DFT results

1. ThC₂ (I4/mmm, #139): r2SCAN meta-GGA magnetic moment 0.00 Bohr magnetons per atom
2. NaLaTa2O7 (I-4m2): DD-r2SCANH with spin-orbit coupling calculated VBM–CBM gap 5.10 eV
3. LuLiTe₂ (P3m1, #156): r2SCAN+rVV10 formation energy from the elements -1.42 eV per atom
4. Ga₃Li₄Si₃O₁₂Cl sodalite: r2SCAN+rVV10 volume 13.1 Å3/atom
5. delafossite GaAgO₂ (R3̄m, #166): HSE06 hybrid DFT magnetic moment 0.00 Bohr magnetons per atom
6. BaTl₂O₄ (Pnma, #62): r2SCAN meta-GGA volume 15.5 Å3/atom
7. LaLi₄AsI₄ (I4/mmm, #139): r2SCAN+rVV10 D_calc 4.01 g cm⁻³, signed distance to the hull of all other phases (positive above) 205 meV per atom, energy of cohesion 3.21 eV per atom
8. NaPt3O4 (Pm-3n): linear response in r2SCAN λ 0.08
9. ZnMg₃ (Cmcm, #63): r2SCAN meta-GGA magnetic moment 0.00 Bohr magnetons per atom
10. BiKTe₂ (R3̄m, #166): r2SCAN meta-GGA hole effective mass in the heaviest direction 14.34 m₀, vertical energy spacing from the valence band edge to the next band below 0.44 eV, minimum energy separation to the next conduction band for states near the CBM 0.67 eV, minimum VB1–VB2 splitting over states near the VBM 0.06 eV, conduction-band complexity factor from r2SCAN 1.6
11. AlB2-type ZrB₂: r2SCAN meta-GGA D_calc 6.08 g cm⁻³, signed distance to the hull of all other phases (positive above) -280 meV per atom, density of states at the Fermi level 0.09 per eV per atom [experiment: density 6.17 g/cm³ (298 K)]
12. Sb₄S₅I₂ (C2, #5): r2SCAN+rVV10 formation energy from the elements -0.31 eV per atom
13. Cu₂KCsO₂ (Amm2, #38): r2SCAN+rVV10 D_calc 3.92 g cm⁻³, energy of cohesion 3.66 eV per atom
14. SnSc₄CN₂ (P3m1, #156): r2SCAN meta-GGA D_calc 4.76 g cm⁻³, signed distance to the hull of all other phases (positive above) 69 meV per atom, energy of cohesion 5.96 eV per atom, density of states at the Fermi level 0.17 per eV per atom
15. BaCs₂F₄ (I4/mmm, #139): r2SCAN+rVV10 (remark: without LO-TO splitting) maximum zone-center phonon frequency (no LO-TO splitting) 342 cm^-1
16. PbPd₄Li₃ (P4/mmm, #123), wavelength: 633, thickness: 10: r2SCAN, from the optical spectrum free-carrier plasma energy 5.81 eV
17. Zr3Si2 (P4/mbm): r2SCAN, from the optical spectrum free-carrier plasma energy 3.56 eV
18. HgBaSe₂ (Cmc2₁, #36): vdW-DF-cx magnetic moment 0.00 Bohr magnetons per atom
19. Hg₃Na₂K₃ (P6₃/mcm, #193): r2SCAN meta-GGA second-largest principal plasma energy ħω_p as a fraction of the largest 0.90
20. VAgO₃ (R3c, #161): r2SCAN+rVV10 formation energy from the elements -1.81 eV per atom
21. Sr₄OI₆ (P6₃mc, #186): r2SCAN+rVV10 volume 34.8 Å3/atom [experiment: volume 35.77 Å³/atom (150 K, diffraction)]
22. SrCsAs (Pnma, #62): a calculation of effective masses (r2SCAN on HSE06+D3's structure, without spin-orbit coupling) average hole effective mass 3.03 m₀, electron effective mass for density of states calculations 0.50 m₀, smallest principal value of the conduction-band effective mass tensor 0.42 m₀, heaviest principal electron mass 0.60 m₀, energy separation to the next conduction band at the CBM 0.31 eV, DOS effective mass md* for holes 7.54 m₀
23. Ga₃ZnAs₄ (P4̄3m, #215): r2SCAN meta-GGA D_calc 5.28 g cm⁻³, signed distance to the hull of all other phases (positive above) 51 meV per atom, energy of cohesion 3.03 eV per atom, density of states at the Fermi level 0.33 per eV per atom
24. GaTi4N3 (P63/mmc): r2SCAN meta-GGA net transport spin polarization along the majority-spin direction 0.0 %, lowest plasma frequency ωp along any direction 1.73 eV, largest principal plasma frequency 1.82 eV, ρ0λ 49.5 10⁻¹⁶ Ω m², ρλ figure of merit along the optimum axis 47.0 10⁻¹⁶ Ω m², highest ρλ among the transport axes 50.8 10⁻¹⁶ Ω m²